Simulation summary

tetragonal NbZrSi2O8 in I-4m2, +2.4% strain applied along the [001] axis by PBE => calculated bandgap 0.00 eV
LiLu2Pt in Fm-3m by SCAN => calculated bandgap 0.00 eV
monoclinic lithium gallium sulfide (LiGaS2) in P21 by PBE+D3(BJ) => calculated bandgap 2.39 eV [lab value: LiGaS2 (Pna21): band gap 4.15 eV]
orthorhombic ordered InSe0.5S0.5 in Pmn21 by GW (G0W0 from PBE) => calculated bandgap 1.95 eV
tetragonal Pd3Pt5 in I4/mmm, at the lattice parameters of Ni5Pd3 by vdW-DF-C09 => calculated bandgap 0.00 eV
Ba2ScTaO6 in Pmm2, -2% biaxial strain in the (010) plane by B3LYP => calculated bandgap 2.70 eV [lab value: unstrained Ba2ScTaO6 (Fm-3m): band gap 4.66 eV (powder, diffuse reflectance)]
yavapaiite-type BaMoP2O8, biaxially strained by +1.6% in the (001) plane, cell otherwise fixed by PBEsol => calculated bandgap 0.00 eV
Na2SrSnO4 in P-6m2, +1.6% uniaxial strain along [0001] by GW (G0W0 from PBE) => calculated bandgap 1.93 eV